DFT results

With TPSS, we obtain for MgCdO2 [I-42d] a calculated E_g (direct) of 1.264 eV.
With LAK, we obtain for ordered Zn0.5Hg0.5S [No. 115] (remark: doubtful: it includes the strain energy of another functional's geometry) a mixing enthalpy with respect to F-43m ZnS and F-43m HgS of 21.57 meV per atom.
Calculations on ZrSi2C3 [No. 44] (-3% uniaxial strain along [010]) with PET-OMAD-S (machine-learned potential) (remark: without LO-TO splitting) yield a highest phonon wavenumber at q = 0 (without LO–TO splitting) of 766 cm-1.
Calculations on HgGaS2 (mercury gallium sulfide) [No. 140] (on the lattice of InGaS2) with sX-LDA yield a density of states N(E) averaged over approximately E_F ± 0.2 eV of 0.258 states/eV per atom.
Calculations on ordered TiIn0.5Ga0.5 [No. 123] with HISS (remark: without LO-TO splitting) yield a highest phonon wavenumber at q = 0 (without LO–TO splitting) of 268 cm-1.
With r2SCAN+D3(BJ)+SOC, we obtain for In2Ga2As3Sb [P3m1] (-1.6% uniaxial strain along [1-100]) an atomic volume of 26.5 Å³/atom.
With DFT (PBEsol), we obtain for B20 NiSi (-2.4% uniaxial strain along [001]) an atomic volume of 11.1 Å³/atom. Experimentally, unstrained NiSi (Pnma) has a volume of 12.10 Å³/atom (diffraction).
With DD-RSH-CAM, we obtain for RbNaTeCl6 [No. 149] (-3.6% uniaxial strain along [1-100]) a calculated E_g (direct) of 5.508 eV.
With r2SCAN-L, we obtain for KRhSe2 [R-3m] a m_e* of 0.36 m_e.
Calculations on NaIn2SbTe2 [I-4m2] with DFT (PBEsol) yield a heat of formation of -0.35 eV per atom.
With PET-OMat-S (machine-learned potential), we obtain for V5Si (vanadium silicide) [No. 65] a lowest optical phonon frequency at Γ (imaginary shown as negative) of 154.5 cm-1.
Calculations on NaAlSe2 [C2] (+2.4% uniaxial strain along [010]) with r2SCAN meta-GGA yield an atomic volume of 37.5 Å³/atom. Experimentally, unstrained NaAlSe2 (C2/c) has a volume of 24.88 Å³/atom (diffraction).
Calculations on Cd6PtAg [Amm2] with DFT (PBEsol) (remark: doubtful: it relaxed to a cell whose proportions differ from the given one's by over 8%) yield a compression modulus of 88 GPa.
Calculations on KLi2CuO2 (potassium lithium copper oxide) [No. 139] with DFT (PBEsol) (remark: without LO-TO splitting) yield a highest phonon wavenumber at q = 0 (without LO–TO splitting) of 635 cm-1.
With HSE06 hybrid DFT, we obtain for intermetallic TaMnRu2 [No. 123] (remark: without LO-TO splitting) a highest phonon wavenumber at q = 0 (without LO–TO splitting) of 272 cm-1.
With r2SCAN+SOC, we obtain for TiNbMoP3 (titanium niobium molybdenum phosphide) [No. 146] an atomic volume of 15.2 Å³/atom.